{"compound": "hexagonal LaAuGe", "space_group": "P6_3mc, no. 186", "method": "DFT-PBE", "remark": "doubtful", "mean density of states in a window of roughly ±0.2 eV centred on E_F [states/eV per atom]": 0.177}
{"compound": "cubic CdIn", "space_group": "Fd-3m, no. 227", "method": "optB88-vdW", "mean density of states in a window of roughly ±0.2 eV centred on E_F [states/eV per atom]": 0.459, "Fermi-surface average of v_F [10⁵ m/s]": 11.13}
{"compound": "tetragonal AgAl", "space_group": "I4_1/amd, no. 141", "method": "PET-OMAD-S (machine-learned potential)", "remark": "without LO-TO splitting", "top zone-centre optical mode [cm^-1]": 289}
{"compound": "GaP (gallium(III) phosphide)", "system": "at 0.5 GPa", "method": "DFT-r2SCAN", "V/N [Å³ per atom]": 20.4, "measured": "GaP (F-43m) at ambient pressure: volume = 20.24 Å³/atom (diffraction)"}
{"compound": "hexagonal SiSn", "space_group": "P-6m2, no. 187", "system": "+2.25% biaxial strain parallel to (0001)", "method": "DFT-r2SCAN", "remark": "doubtful: the gap is so narrow that the bands may be crossed or inverted", "calculated band gap [eV]": 0.06}
{"compound": "RuAl2", "space_group": "I4/mmm", "method": "MACE-MPA-0 (machine-learned potential)", "V/N [Å³ per atom]": 13.8}
{"compound": "rhombohedral In2NSb", "space_group": "R3m, no. 160", "method": "DFT-r2SCAN", "mean density of states in a window of roughly ±0.2 eV centred on E_F [states/eV per atom]": 0.276, "orientationally averaged unscreened plasma frequency [eV]": 3.464, "intraband plasma energy for polarisation parallel to the basal plane [eV]": 3.925, "ω_p ∥ c [eV]": 2.279, "ρ × λ (directional average) [10⁻¹⁶ Ω m²]": 26.95, "in-plane ρ_0 × λ (⊥ c) [10⁻¹⁶ Ω m²]": 21.95}
{"compound": "HfAlB4", "space_group": "Pmmm", "method": "DFT-PBEsol", "bulk modulus B [GPa]": 233}
{"compound": "gamma-TiAl", "space_group": "P4/mmm", "method": "DFT-PBEsol", "crystallographic density D_x [g/cm3]": 3.939, "average nearest-neighbor distance ⟨d_NN⟩ [Å]": 2.795, "a [Å]": 2.795, "lattice parameter c [Å]": 4.038, "Ti-site bond length averaged over the 12 nearest neighbours [Å]": 2.816, "measured": "TiAl (L1_0, P4/mmm): density = 3.89 g/cm³; TiAl (tetragonal P4/mmm): a = 2.831, c = 4.067 Å (phase in multiphase Ta-doped Ti-Al alloy, XRD Rietveld refinement)"}
{"compound": "beta-sodium azide", "method": "DFT (LDA)", "V/N [Å³ per atom]": 13.3}
{"compound": "trigonal CaMg2N2 (calcium magnesium nitride)", "space_group": "P-3m1, no. 164", "method": "DFT-r2SCAN", "remark": "without LO-TO splitting", "top zone-centre optical mode [cm^-1]": 522}
{"compound": "zinc-blende ZnSe", "space_group": "F-43m", "system": "+1% uniaxial strain along [001]", "method": "PET-OMat-S (machine-learned potential)", "strain energy per atom [meV/atom]": 0.363, "uniaxial stress (+ tensile, − compressive) [GPa]": 0.492}
{"compound": "NaNCO", "space_group": "R3m", "system": "+0.5% biaxial strain in the (0001) plane", "method": "DFT-r2SCAN", "ε_⊥ (normal to the (0001) plane) [%]": -0.234}
{"compound": "cubic strontium fluoride", "system": "-0.75% biaxial strain parallel to (110)", "method": "WC", "V/N [Å³ per atom]": 15.8, "measured": "unstrained SrF2 (Fm-3m): volume = 16.26 Å³/atom (diffraction)"}
{"compound": "B3As2Sb", "space_group": "P3m1", "method": "optB86b-vdW", "calculated minimum direct band gap [eV]": 1.448}
{"compound": "cubic TaWTi2", "space_group": "F-43m, no. 216", "method": "PW91", "calculated band gap [eV]": 0.00}
{"compound": "C", "space_group": "Fd-3m", "system": "+1.6% uniaxial strain along [001], other dimensions held", "method": "GW (G₀W₀@PBE)", "calculated band gap [eV]": 5.25, "measured": "unstrained C (diamond, Fd-3m): band gap = 5.45 eV (298 K)"}
{"compound": "LiCoTe2", "space_group": "R-3m", "method": "DFT-PBE", "mean density of states in a window of roughly ±0.2 eV centred on E_F [states/eV per atom]": 0.490, "Fermi-surface average of v_F [10⁵ m/s]": 2.652}
{"compound": "hexagonal TiTaCu2", "space_group": "P-6m2, no. 187", "method": "DFT-r2SCAN", "mean density of states in a window of roughly ±0.2 eV centred on E_F [states/eV per atom]": 0.966, "orientationally averaged unscreened plasma frequency [eV]": 4.494, "intraband plasma energy for polarisation parallel to the basal plane [eV]": 4.319, "ω_p ∥ c [eV]": 4.825, "ρ × λ (directional average) [10⁻¹⁶ Ω m²]": 9.343, "in-plane ρ_0 × λ (⊥ c) [10⁻¹⁶ Ω m²]": 9.764}
{"compound": "delafossite LaCuO2", "space_group": "R-3m", "method": "DFT (LDA)", "V/N [Å³ per atom]": 17.3, "measured": "volume = 18.10 Å³/atom (diffraction)"}
{"compound": "defect chalcopyrite zinc gallium selenide", "method": "DFT-PBEsol", "formation energy per atom [eV/atom]": -0.62}
{"compound": "rock salt scandium arsenide", "space_group": "Fm-3m, no. 225", "method": "AM05", "bulk modulus B [GPa]": 92}
{"compound": "trigonal SrMg2Sb2", "space_group": "P-3m1, no. 164", "system": "using the SrMg2Bi2 cell parameters", "method": "DFT-PBEsol", "average nearest-neighbor distance ⟨d_NN⟩ [Å]": 3.015, "Sb-site bond length averaged over the 4 nearest neighbours [Å]": 2.918}
{"compound": "fcc zirconium", "method": "DFT-PBEsol", "V/N [Å³ per atom]": 22.2, "measured": "Zr (Im-3m): volume = 23.72 Å³/atom (diffraction)"}